Computed values

crystal & space group & case & functional & remark & result & experimental value \\
\hline
ordered TiSi0.5Ge0.5O4 & I-4m2 & at the lattice parameters of Zr2SiGeO8 & ωB97X & - & absorption edge at α = 10 μm⁻¹ 9.063 eV; optical reflectance for 589 nm light 8.823 %; index of refraction at 589 nm 1.845; extinction coefficient k at 589 nm 0.000; index of refraction at 193 nm 2.049; extinction coefficient k at 193 nm 0.000 & - \\
Ti2IrGe2 & P4/mbm & - & SCAN & doubtful: it includes the strain energy of another functional's geometry & heat of formation -0.77 eV/atom & - \\
ordered Mg0.4Cd0.6Se0.2Te0.8 & Cm & - & HSE06 hybrid DFT & - & calculated band gap 2.03 eV & - \\
Mo3Ir2 & P4/mmm & - & PET-OMAD-S (machine-learned potential) & - & heat of formation -0.16 eV/atom & - \\
TaSi7C3Ge5 & R3m & - & r²SCAN+SOC & doubtful: it includes the strain energy of another functional's geometry & heat of formation 0.31 eV/atom & - \\
Zr4Ta2SiC4 & C2/m & under an applied pressure of 8 GPa & optB88-vdW & - & N(E) within ~0.4 eV of EF 0.331 states/eV per atom & - \\
LiNbPt2 & P4/mmm & - & BEEF-vdW & doubtful & average vF 5.199 10⁵ m/s & - \\
Fe13Co2 & C2/m & - & r2SCAN meta-GGA & - & unit-cell parameter a 12.09 Å; b lattice parameter 4.036 Å; lattice parameter c 7.404 Å; crystal density 8.068 g/cm3; mean nearest-neighbor separation 2.452 Å; interaxial angle β in the conventional cell 105.9 degrees & - \\
HfZrSnTe6 & P3m1 & - & r²SCAN+rVV10 & - & volume per atom 31.8 Å³/atom & - \\
TaNbRuCo3 & R3m & - & TPSS & doubtful: it includes the strain energy of another functional's geometry & heat of formation -0.14 eV/atom & - \\
Sn3GaN & Cmcm & - & MACE-MPA-0 (machine-learned potential) & doubtful: it relaxed to a cell whose proportions differ from the given one's by over 8%; without LO-TO splitting & top zone-centre optical mode 160 cm⁻¹ & - \\
LiAg3C4N4S4 & P1 & - & DFT (PBEsol) & - & effective mass of electrons 1.32 mₑ & - \\
K2CuAuBr6 & I4/mmm & at the lattice parameters of K2CuAuCl6 & HSE06 hybrid DFT & - & calculated band gap 0.00 eV & - \\
β-InSe & P63/mmc & at 1 GPa & HSE06+D3 & - & volume change -4.322 % & - \\
Hf6GaAs2 & P3 & - & r2SCAN meta-GGA & - & volume per atom 19.2 Å³/atom & - \\
chromium monosilicide & P213 & +1.5% isotropic strain within the (111) plane & r2SCAN meta-GGA & - & volume per atom 12.1 Å³/atom & unstrained CrSi (P213): volume 12.33 Å³/atom (diffraction) \\
Hf3Co2NiSi3 & P3m1 & - & BEEF-vdW & - & heat of formation -0.39 eV/atom & - \\
LiLaSe2 & R-3m & - & DFT (PBEsol) & - & heat of formation -1.71 eV/atom & - \\
BaPtN & P42/mmc & +2.25% shear strain between [100] and [001] & r2SCAN meta-GGA & - & N(E) within ~0.2 eV of EF 0.283 states/eV per atom; energy difference ΔE with respect to the unstrained lattice 1.103 meV atom⁻¹; shear stress 0.746 GPa & - \\
Na2O & P42/mnm & - & r2SCAN meta-GGA & - & volume per atom 16.4 Å³/atom & Na2O (Fm-3m): volume 14.25 Å³/atom (diffraction) \\
TiCo2Si6 & P-3m1 & -2% isotropic strain within the (11-20) plane & DFT (PBEsol) & - & N(E) within ~0.2 eV of EF 0.363 states/eV per atom; energy difference ΔE with respect to the unstrained lattice 10.16 meV atom⁻¹; mean in-plane stress σ∥ (positive = tensile) -5.739 GPa & - \\
potassium pentaselenide & C2/m & - & DFT (PBEsol) & - & volume per atom 27.7 Å³/atom & - \\
Ti2SiSbTe2 & P-4m2 & - & HSE06+D3(BJ) & - & N(E) within ~0.2 eV of EF 0.246 states/eV per atom; polycrystalline shear modulus in the Voigt-Reuss-Hill approximation 66.00 GPa; modulus of elasticity (Hill average) 165.6 GPa; elastic constant C11 168.8 GPa; elastic constant C12 102.6 GPa; elastic constant C13 64.96 GPa & - \\
Mn6CN2 & P-31m & at 10 GPa & mBEEF & doubtful & volume per atom 9.5 Å³/atom & - \\
Pb2Sn2MgSe5 & R3m & - & optB88-vdW & doubtful: it includes the strain energy of another functional's geometry & heat of formation -0.74 eV/atom & - \\
Pd9NiAg2 & P4/mmm & - & PBEsol+SOC & doubtful: the k-mesh, or the interpolation on it, may be too coarse & total magnetic moment per atom 0.13 μB/atom & - \\
LiAlS2 & I-42d & - & PET-OMat-S (machine-learned potential) & - & volume per atom 20.1 Å³/atom & - \\
Hf2N2Se & P63/mmc & - & HSE06 hybrid DFT & - & calculated band gap 1.44 eV & - \\
Fe4AlSi3 & P4/mmm & (100) biaxial strain, ε∥ = -2.4%, ε⊥ = 0 & r2SCAN meta-GGA & - & optical reflectance for 589 nm light 43.59 %; index of refraction at 589 nm 3.868; extinction coefficient k at 589 nm 1.931; index of refraction at 193 nm 3.297; extinction coefficient k at 193 nm 1.308 & - \\
ordered Mg0.5Cd0.25Zn0.25Te & I-42m & - & r2SCAN meta-GGA & - & volume per atom 32.7 Å³/atom & - \\
C18H16S2 & P21/c & at 4.5 GPa & r²SCAN+rVV10 & doubtful & effective mass of electrons 2.35 mₑ & - \\
Magnéli phase W10O29 & - & - & optB88-vdW & - & N(E) within ~0.4 eV of EF 0.110 states/eV per atom & - \\